DFT-HSE06 gives B2Se6Sr3 (space group R-3c, rhombohedral) a theoretical direct gap Eg^dir of 3.03 eV.

r2SCAN+rVV10 gives PtPb intermetallic (space group P63/mmc, hexagonal) an average volume per atom of 21.9 Å3/atom. When it is measured, the volume is 21.49 Å³/atom (diffraction).